Compound; Symmetry; System; experiment; Theory; EA [eV]
(001) W3Ba2O10 surface; C2/m, #12; outermost layer half a plane of O, subsurface WO2, from the bulk band edges; -; hybrid DFT (HSE06); 3.71
(100) spinel CdY2S4 surface; Fd-3m, #227; outermost layer half a plane of Cd, subsurface Y2S4, from the bulk band edges; -; r2SCAN+rVV10; 4.30
(010) thortveitite-type calcium pyroarsenate surface; -; outermost layer Ca, subsurface 2 O, from the bulk band edges; -; DFT (r2SCAN); 1.78
(010) ZrBiO4 surface; P-1, #2; outermost layer half a plane of O, subsurface half a plane of O and Bi, from the bulk band edges; -; hybrid DFT (HSE06); 4.02
(0001) AlZnLa3S7 surface; P63, #173; outermost layer S (out of 4 S), subsurface 3 La, from the bulk band edges; -; hybrid DFT (HSE06); 2.28
(110) lanthanum aluminate surface; Imma, #74; outermost layer half a plane of LaO3, subsurface Al, from the bulk band edges; -; hybrid DFT (HSE06); 1.74
(110) ZnBa2TeO6 surface; Fm-3m, #225; outermost layer 2 O, subsurface Ba2ZnTeO2, from the bulk band edges; -; DFT (r2SCAN); 5.01
(110) C8H10BaN2O7 surface; C2/c, #15; outermost layer H, subsurface BaHO, from the bulk band edges; -; r2SCAN+rVV10; 1.40
(110) Zn3CdSe4 surface; P-43m, #215; outermost layer CdZnSe2, subsurface Se, from the bulk band edges; -; hybrid DFT (HSE06); 4.13
CuFeCr4S8; F-43m; (311) surface, ending in 2 S (out of 3 S) over S and Fe, from the bulk band edges; -; DFT (r2SCAN); 5.39
BaCaGa4O8; Imm2; (100) surface, ending in O over Ga2O2, from the bulk band edges; -; DFT (r2SCAN); 3.20
β-SnSe; Cmcm; (131) surface, ending in Sn over Se, from the bulk band edges; SnSe (orthorhombic (GeS-type, Pnma)): electron affinity 4.03 eV ((100) face, photoemission plus optical absorption); r2SCAN+rVV10; 4.28
Ba8Ni6N7; C2/c; (010) surface, ending in 2 Ba over 2 N, from the bulk band edges; -; hybrid DFT (HSE06); 1.96
(100) silver tetrafluoroaurate surface; I4/mcm, #140; outermost layer 2 F, subsurface AgAu, from the bulk band edges; -; DFT (r2SCAN); 5.97
(101) indium monoxide surface; I4/mmm, #139; outermost layer O, subsurface In, from the bulk band edges; -; DFT (r2SCAN); 4.16
(100) copper diselenite surface; C2/c, #15; outermost layer Se, subsurface 2 O, from the bulk band edges; -; hybrid DFT (HSE06); 3.23